Computed values

Ag3RuCl6 (P63/m) by r2SCAN+rVV10 => largest atomic magnetic moment 0.72 μ_B, Js 0.05 T
Ti3Mo (R-3m, no. 166) by DFT (r2SCAN) => largest atomic magnetic moment 1.03 μ_B, Js 0.40 T, magnitude of the spin polarization at the Fermi level 53 %, energetic preference for ferromagnetism over the lowest-lying alternative ordering 86 meV per magnetic atom
CuO (P42/mmc) by DFT (r2SCAN) => largest atomic magnetic moment 0.57 μ_B, Js 0.00 T, energetic preference for ferromagnetism over the lowest-lying alternative ordering -40 meV per magnetic atom; vs measured: CuO (C2/c): ordered moment = 0.64 μB (for Cu)
monoclinic tungsten dioxide (P21/c, no. 14) by r2SCAN+U (remark: the magnetic order is undecided) => largest atomic magnetic moment 0.70 μ_B, Js 0.00 T
MnRu2Ga2Ge (P4mm, no. 99) by DFT (r2SCAN) => largest atomic magnetic moment 3.57 μ_B, Js 0.00 T, magnitude of the spin polarization at the Fermi level 0.00 %, energetic preference for ferromagnetism over the lowest-lying alternative ordering -90 meV per magnetic atom
ZrVGe2 (P21/m, no. 11) by DFT (r2SCAN) => largest atomic magnetic moment 1.81 μ_B, Js 0.00 T, magnitude of the spin polarization at the Fermi level 0.00 %, energetic preference for ferromagnetism over the lowest-lying alternative ordering -28 meV per magnetic atom
L21 Ru2MnGa by DFT (r2SCAN) => largest atomic magnetic moment 3.02 μ_B, Js 0.00 T, magnitude of the spin polarization at the Fermi level 0.00 %, energetic preference for ferromagnetism over the lowest-lying alternative ordering -47 meV per magnetic atom
LuCu7O12 (Im-3, no. 204) by DFT (r2SCAN) => largest atomic magnetic moment 0.76 μ_B, Js 0.00 T, energetic preference for ferromagnetism over the lowest-lying alternative ordering -102 meV per magnetic atom